DFT (PBE) run on B2 AuZn (Pm-3m, #221), +1% uniaxial strain along [111] finished: cell volume per atom = 16.3 Å³/atom; vs observed: unstrained AuZn (Pm-3m): volume = 15.58 Å³/atom (diffraction)
DFT (PBE) run on quartz (SiO2) (P3121, #152), +1% biaxial strain in the (0001) plane finished: cell volume per atom = 13.6 Å³/atom; vs observed: unstrained SiO2 (P3121): volume = 12.58 Å³/atom (diffraction)
PET-MAD-S 1.6 (machine-learned potential) run on CaHg2 (P6/mmm) finished: cell volume per atom = 25.4 Å³/atom
MEAM (force field) run on fcc Al, -2% uniaxial strain along [001] finished: cell volume per atom = 16.4 Å³/atom; vs observed: unstrained Al (Fm-3m): volume = 16.60 Å³/atom (diffraction)
DFT (PBE) run on W2CSi (Pmm2, #25) finished: cell volume per atom = 13.3 Å³/atom
MACE-MPA-0 (machine-learned potential) run on TiBr2 (Fm-3m, #225) finished: cell volume per atom = 24.7 Å³/atom
DFT (PBEsol) run on CoTe2 (Pnnm, #58) finished: cell volume per atom = 21.2 Å³/atom; vs observed: volume = 21.60 Å³/atom (diffraction)
PET-OMAD-S (machine-learned potential) run on AlB3As4 (P-43m, #215) finished: cell volume per atom = 15.9 Å³/atom
DFT (PBEsol) run on B2 CuZn, -1% biaxial strain in the (111) plane finished: cell volume per atom = 12.1 Å³/atom; vs observed: unstrained CuZn (Pm-3m): volume = 12.77 Å³/atom (diffraction)
GFN1-xTB (tight binding) run on zinc-blende GaP, -0.8% biaxial strain in the (001) plane finished: cell volume per atom = 22.3 Å³/atom; vs observed: unstrained GaP (F-43m): volume = 20.24 Å³/atom (diffraction)
SevenNet-l3i5 (machine-learned potential) run on zinc-blende ZnS (F-43m) finished: cell volume per atom = 20.2 Å³/atom; vs observed: volume = 19.09 Å³/atom (diffraction)
AM05 run on CsCl-type YAu finished: cell volume per atom = 22.1 Å³/atom; vs observed: volume = 22.54 Å³/atom (diffraction)
DFT (PBEsol) run on CuPt-ordered InGaP2 (R3m) finished: cell volume per atom = 22.7 Å³/atom
r2SCAN meta-GGA run on TiMoN (I41md, #109) finished: cell volume per atom = 12.0 Å³/atom
DFT (PBEsol) run on CsCl-type YZn, -2% biaxial strain in the (001) plane finished: cell volume per atom = 21.4 Å³/atom; vs observed: unstrained YZn (Pm-3m): volume = 22.56 Å³/atom (diffraction)
SevenNet-l3i5 (machine-learned potential) run on Cu2O (Pn-3m, #224) finished: cell volume per atom = 13.1 Å³/atom; vs observed: volume = 12.97 Å³/atom (diffraction)
rev-vdW-DF2 run on ordered Hg0.5Zn0.5S (R3m, #160) finished: cell volume per atom = 23.1 Å³/atom
BLYP run on half-Heusler YNiSb, at 4.5 GPa finished: cell volume per atom = 21.5 Å³/atom; vs observed: YNiSb (F-43m) at ambient pressure: volume = 20.96 Å³/atom (diffraction)
DFT (PBEsol) run on α-Ge, at 0.5 GPa finished: cell volume per atom = 22.6 Å³/atom; vs observed: Ge (Fd-3m) at ambient pressure: volume = 22.63 Å³/atom (diffraction)
DFT (PBEsol) run on ordered LiI0.125Cl0.875 (Fm-3m, #225) finished: cell volume per atom = 17.6 Å³/atom
DFT (PBEsol) run on TiSiN (I41md, #109) finished: cell volume per atom = 11.0 Å³/atom
DFT (PBEsol) run on Rh (Fm-3m, #225) finished: cell volume per atom = 13.5 Å³/atom; vs observed: volume = 13.75 Å³/atom (diffraction)
DFT (PBEsol) run on CaCl2 (Fm-3m, #225) finished: cell volume per atom = 24.3 Å³/atom; vs observed: CaCl2 (Pnnm): volume = 28.09 Å³/atom (diffraction)
DFT (PBE) run on AuGa2 (Fm-3m) finished: cell volume per atom = 19.8 Å³/atom; vs observed: volume = 18.57 Å³/atom (diffraction)
r2SCAN meta-GGA run on HfCl2 (Fm-3m, #225) finished: cell volume per atom = 19.9 Å³/atom
DFT (PBEsol) run on B2 YMg finished: cell volume per atom = 26.5 Å³/atom; vs observed: volume = 27.37 Å³/atom (diffraction)
PET-OMAD-S (machine-learned potential) run on 2H-AlN, at 1.5 GPa finished: cell volume per atom = 10.4 Å³/atom; vs observed: AlN (P63mc) at ambient pressure: volume = 10.43 Å³/atom (diffraction)
SevenNet-0 (machine-learned potential) run on ordered Sn0.125Si0.875 (I-42m, #121) finished: cell volume per atom = 21.8 Å³/atom
MACE-MPA-0 (machine-learned potential) run on AlNbCO (P3m1) finished: cell volume per atom = 12.6 Å³/atom
DFT (PBEsol) run on InAl2N3 (I-4m2, #119) finished: cell volume per atom = 12.0 Å³/atom
GFN1-xTB (tight binding) run on fcc Pd, at 8 GPa finished: cell volume per atom = 15.1 Å³/atom; vs observed: Pd (Fm-3m) at ambient pressure: volume = 14.71 Å³/atom (diffraction)
DFT (PBEsol) run on wurtzite Si0.5Ge0.5 (P63mc, #186), +2.4% biaxial strain in the (0001) plane finished: cell volume per atom = 22.1 Å³/atom